Calculated properties

PET-MAD-S 1.6+D3(BJ) (machine-learned potential) run on InGa3N4 (P-43m) finished: mean lattice thermal conductivity at 300 K = 95.27 W/(m K), mean lattice thermal conductivity at 300 K with a single isotope of each element = 106.9 W/(m K); vs observed: In0.25Ga0.75N (alloy, P63mc): thermal conductivity 2.8 W/(m K) (film, 608 nm, 295 K, time-domain thermoreflectance)
PET-OMAD-S (machine-learned potential) run on tetragonal Mg3BN3 (P4/mmm, tetragonal), sheared by +1.2% between the [110] and [001] axes finished: mean lattice thermal conductivity at 300 K = 14.56 W/(m K), lattice thermal conductivity across the c axis at 300 K = 16.35 W/(m K), lattice thermal conductivity along the c axis at 300 K = 10.98 W/(m K), mean lattice thermal conductivity at 300 K with a single isotope of each element = 15.14 W/(m K)
DFT-r2SCAN run on rhombohedral CsNa2Sb (R-3m, rhombohedral) finished: mean lattice thermal conductivity at 300 K = 0.549 W/(m K), lattice thermal conductivity across the c axis at 300 K = 0.708 W/(m K), lattice thermal conductivity along the c axis at 300 K = 0.233 W/(m K), mean lattice thermal conductivity at 300 K with a single isotope of each element = 0.550 W/(m K)
PET-MAD-S 1.6 (machine-learned potential) run on tetragonal MgZn2O3 (I-4m2, tetragonal), (110) plane strained biaxially by -0.75% finished: mean lattice thermal conductivity at 300 K = 35.41 W/(m K), lattice thermal conductivity across the c axis at 300 K = 39.39 W/(m K), mean lattice thermal conductivity at 300 K with a single isotope of each element = 38.53 W/(m K)
PET-OMAD-S (machine-learned potential) run on TeO3 (Pnna) finished: mean lattice thermal conductivity at 300 K = 11.33 W/(m K), mean lattice thermal conductivity at 300 K with a single isotope of each element = 11.56 W/(m K)
PET-OMat-S (machine-learned potential) run on rhombohedral MgTe (R3m, rhombohedral) finished: mean lattice thermal conductivity at 300 K = 10.33 W/(m K), lattice thermal conductivity across the c axis at 300 K = 10.35 W/(m K), lattice thermal conductivity along the c axis at 300 K = 10.28 W/(m K), mean lattice thermal conductivity at 300 K with a single isotope of each element = 10.68 W/(m K)
PET-MAD-S 1.6 (machine-learned potential) run on orthorhombic ScAl3N4 (Amm2, orthorhombic), (010) plane strained biaxially by +2% finished: mean lattice thermal conductivity at 300 K = 76.57 W/(m K), mean lattice thermal conductivity at 300 K with a single isotope of each element = 76.62 W/(m K)
PET-OMat-S (machine-learned potential) run on zinc-blende BeSe (F-43m), -1.5% biaxial strain in the (001) plane finished: mean lattice thermal conductivity at 300 K = 115.2 W/(m K), lattice thermal conductivity across the c axis at 300 K = 113.9 W/(m K), lattice thermal conductivity along the c axis at 300 K = 117.8 W/(m K), mean lattice thermal conductivity at 300 K with a single isotope of each element = 287.8 W/(m K)
DFT-r2SCAN run on rhombohedral ScMgAlO4 (R3m, rhombohedral) (remark: doubtful: two programs disagree under PBEsol) finished: mean lattice thermal conductivity at 300 K = 23.40 W/(m K), lattice thermal conductivity along the c axis at 300 K = 17.37 W/(m K), mean lattice thermal conductivity at 300 K with a single isotope of each element = 23.55 W/(m K); vs observed: ScMgAlO4 (R-3m): thermal conductivity 4.2 W/(m K) (295 K, laser flash); ScMgAlO4 (R-3m): thermal conductivity 6.2 W/(m K) (295 K, dc heated bar)
PET-OMat-S (machine-learned potential) run on ilmenite-type MgGeO3 finished: mean lattice thermal conductivity at 300 K = 12.36 W/(m K), lattice thermal conductivity across the c axis at 300 K = 13.26 W/(m K), lattice thermal conductivity along the c axis at 300 K = 10.58 W/(m K), mean lattice thermal conductivity at 300 K with a single isotope of each element = 12.66 W/(m K)
DFT-r2SCAN run on tetragonal SiSe2 (I-42d, tetragonal) finished: mean lattice thermal conductivity at 300 K = 6.784 W/(m K), lattice thermal conductivity across the c axis at 300 K = 6.241 W/(m K), lattice thermal conductivity along the c axis at 300 K = 7.870 W/(m K), mean lattice thermal conductivity at 300 K with a single isotope of each element = 7.122 W/(m K)
PET-OMat-S (machine-learned potential) run on orthorhombic Zn2SeTe (Pmc21, orthorhombic) (remark: doubtful) finished: mean lattice thermal conductivity at 300 K = 8.106 W/(m K), mean lattice thermal conductivity at 300 K with a single isotope of each element = 8.382 W/(m K)
DFT-PBEsol run on monoclinic PdSeO4 (C2/c, monoclinic) (remark: doubtful) finished: mean lattice thermal conductivity at 300 K = 5.476 W/(m K), mean lattice thermal conductivity at 300 K with a single isotope of each element = 5.509 W/(m K)
PET-OMat-S (machine-learned potential) run on orthorhombic Mg2CdO3 (Cmcm, orthorhombic) finished: mean lattice thermal conductivity at 300 K = 4.330 W/(m K), mean lattice thermal conductivity at 300 K with a single isotope of each element = 4.357 W/(m K)
PET-MAD-S 1.6+D3(BJ) (machine-learned potential) run on rhombohedral NaLiCo2O4 (R-3m, rhombohedral), (2+2) SL finished: mean lattice thermal conductivity at 300 K = 23.85 W/(m K), lattice thermal conductivity across the c axis at 300 K = 32.94 W/(m K), lattice thermal conductivity along the c axis at 300 K = 5.673 W/(m K), mean lattice thermal conductivity at 300 K with a single isotope of each element = 24.12 W/(m K)
PET-OMat-S (machine-learned potential) run on zinc-blende GaN (F-43m) finished: mean lattice thermal conductivity at 300 K = 194.4 W/(m K), mean lattice thermal conductivity at 300 K with a single isotope of each element = 277.7 W/(m K); vs observed: GaN (wurtzite, P63mc): thermal conductivity 2 W/(cm K)
PET-OMAD-S (machine-learned potential) run on Al2PSb (Pmn21) finished: mean lattice thermal conductivity at 300 K = 22.18 W/(m K), mean lattice thermal conductivity at 300 K with a single isotope of each element = 22.46 W/(m K)
DFT-PBEsol run on orthorhombic SeO2 (P212121, orthorhombic) (remark: doubtful) finished: mean lattice thermal conductivity at 300 K = 1.343 W/(m K), mean lattice thermal conductivity at 300 K with a single isotope of each element = 1.347 W/(m K)
PET-OMAD-S (machine-learned potential) run on trigonal AlBP2 (P3m1, trigonal) finished: mean lattice thermal conductivity at 300 K = 57.16 W/(m K), lattice thermal conductivity across the c axis at 300 K = 60.58 W/(m K), lattice thermal conductivity along the c axis at 300 K = 50.31 W/(m K), mean lattice thermal conductivity at 300 K with a single isotope of each element = 58.01 W/(m K)
PET-MAD-S 1.6 (machine-learned potential) run on orthorhombic InVO4 (Pnc2, orthorhombic) finished: mean lattice thermal conductivity at 300 K = 5.531 W/(m K), mean lattice thermal conductivity at 300 K with a single isotope of each element = 5.535 W/(m K)
DFT-PBEsol run on Al3GaN4 (Pm-3m) finished: mean lattice thermal conductivity at 300 K = 34.66 W/(m K), mean lattice thermal conductivity at 300 K with a single isotope of each element = 34.91 W/(m K)
DFT-PBEsol run on Na2Zn2PAs (P-6m2) (remark: doubtful: two programs disagree under PBEsol) finished: mean lattice thermal conductivity at 300 K = 2.343 W/(m K), lattice thermal conductivity across the c axis at 300 K = 3.250 W/(m K), mean lattice thermal conductivity at 300 K with a single isotope of each element = 2.368 W/(m K)
PET-OMat-S (machine-learned potential) run on AlBN2 (Pmn21), at 16 GPa finished: mean lattice thermal conductivity at 300 K = 100.2 W/(m K), mean lattice thermal conductivity at 300 K with a single isotope of each element = 102.7 W/(m K)
DFT-r2SCAN run on tetragonal CaMgSe2 (P-4m2, tetragonal) finished: mean lattice thermal conductivity at 300 K = 6.798 W/(m K), lattice thermal conductivity across the c axis at 300 K = 8.074 W/(m K), lattice thermal conductivity along the c axis at 300 K = 4.245 W/(m K), mean lattice thermal conductivity at 300 K with a single isotope of each element = 7.006 W/(m K)
PET-OMat-S (machine-learned potential) run on zincblende BeO, (001) plane strained biaxially by +3% finished: mean lattice thermal conductivity at 300 K = 277.6 W/(m K), lattice thermal conductivity across the c axis at 300 K = 282.0 W/(m K), lattice thermal conductivity along the c axis at 300 K = 268.9 W/(m K), mean lattice thermal conductivity at 300 K with a single isotope of each element = 283.7 W/(m K); vs observed: unstrained BeO (P63mc): thermal conductivity 260 W/(m K) (ceramic, 293 K), thermal conductivity 240 W/(m K) (substrate ceramic); unstrained BeO (bromellite, P63mc): thermal conductivity 370 W/(m K) (in the basal plane)
PET-OMat-S (machine-learned potential) run on trigonal AlB2As3 (P3m1, trigonal) finished: mean lattice thermal conductivity at 300 K = 64.23 W/(m K), lattice thermal conductivity across the c axis at 300 K = 75.11 W/(m K), lattice thermal conductivity along the c axis at 300 K = 42.47 W/(m K), mean lattice thermal conductivity at 300 K with a single isotope of each element = 65.38 W/(m K)
PET-OMat-S (machine-learned potential) run on CuPt-ordered InAlP2 (R3m, rhombohedral) finished: mean lattice thermal conductivity at 300 K = 33.48 W/(m K), lattice thermal conductivity across the c axis at 300 K = 37.23 W/(m K), lattice thermal conductivity along the c axis at 300 K = 25.99 W/(m K), mean lattice thermal conductivity at 300 K with a single isotope of each element = 33.61 W/(m K)
DFT-r2SCAN run on tetragonal CdS (P42/mnm, tetragonal) (remark: doubtful) finished: mean lattice thermal conductivity at 300 K = 6.162 W/(m K), lattice thermal conductivity across the c axis at 300 K = 5.574 W/(m K), mean lattice thermal conductivity at 300 K with a single isotope of each element = 6.307 W/(m K); vs observed: CdS (P63mc): thermal conductivity 20 W/(m K) (300 K, approximate); CdS (greenockite, P63mc): thermal conductivity 14 W/(m K) (in the basal plane)
DFT-r2SCAN run on Cd6SeTe5 (P-4m2) (remark: doubtful) finished: mean lattice thermal conductivity at 300 K = 4.644 W/(m K), lattice thermal conductivity across the c axis at 300 K = 4.838 W/(m K), lattice thermal conductivity along the c axis at 300 K = 4.255 W/(m K), mean lattice thermal conductivity at 300 K with a single isotope of each element = 4.709 W/(m K)
DFT-PBEsol run on cubic MgCd3Te4 (P-43m, cubic) finished: mean lattice thermal conductivity at 300 K = 4.614 W/(m K), mean lattice thermal conductivity at 300 K with a single isotope of each element = 4.681 W/(m K)
PET-OMAD-S (machine-learned potential) run on trigonal In4Ga2Sb3As3 (P3m1, trigonal) (remark: metallic, and in good metals electrons carry most of the heat; the lattice part leaves out scattering by electrons, so may be too high) finished: mean lattice thermal conductivity at 300 K = 6.969 W/(m K), lattice thermal conductivity across the c axis at 300 K = 7.237 W/(m K), lattice thermal conductivity along the c axis at 300 K = 6.431 W/(m K), mean lattice thermal conductivity at 300 K with a single isotope of each element = 7.003 W/(m K)
PET-MAD-S 1.6 (machine-learned potential) run on rhombohedral Sc2YAl2N5 (R-3m, rhombohedral) (remark: doubtful: the k-mesh, or the interpolation on it, may be too coarse) finished: mean lattice thermal conductivity at 300 K = 8.472 W/(m K), lattice thermal conductivity along the c axis at 300 K = 7.796 W/(m K), mean lattice thermal conductivity at 300 K with a single isotope of each element = 8.473 W/(m K)